DFT results

compound & space group & method & result & experiment \\
\hline
α-caesium chloride & Pm-3m, #221 & r²SCAN & computed minimum direct band gap 5.91 eV & band gap 8.3 eV \\
gamma-copper monoiodide & - & rVV10 & B$_0$ 42 GPa & bulk modulus 36.6 GPa (powder, high-pressure neutron diffraction) \\
tetragonal U$_3$Si (triuranium silicide) & I4/mcm, #140 & vdW-DF3-opt2 & volume 19.0 Å³ per atom & volume 19.77 Å³/atom (diffraction) \\
rock-salt baria & Fm-3m, #225 & BLYP & E$_f$ -2.66 eV/atom & formation enthalpy -553.5 kJ/mol \\
monoclinic BiTl$_2$P$_2$S$_7$ & C2/c, #15 & MS2 & E$_f$ -0.41 eV/atom & - \\
TmZn & Pm-3m & PBEsol & E$_f$ -0.35 eV/atom & - \\
cubic ZnCr$_2$O$_4$ (zinc chromite) & Fd-3m, #227 & HSEsol & ε$_{inf}$ 4.42 & - \\
HoPt3 & Pm-3m & B3LYP & cell length a 4.147 Å & a = 4.064 Å (X-ray powder diffraction) \\
alpha-Sn$_2$Hg$_3$K$_2$S$_8$ & - & HSE06+D3 & volume 26.1 Å³ per atom & volume 27.20 Å³/atom (293 K, diffraction) \\
EuIn2As2 & P63/mmc & HSEsol & E$_f$ -0.76 eV/atom & - \\
211 MAX phase AlTi$_2$C & - & revPBE+D3 & cell length a 3.010 Å; unit-cell edge length c 13.479 Å & a = 3.04 Å (Cr2AlC type) \\
D03 trimanganese silicide & - & r²SCAN & energy of cohesion 3.79 eV/atom & - \\